PbLa3I3 (I4132): theory against experiment

Volume: calculated: r²SCAN+rVV10 38.66 Å³/atom; r2SCAN 39.77 Å³/atom | lab: 37.55 Å³/atom (293 K, diffraction)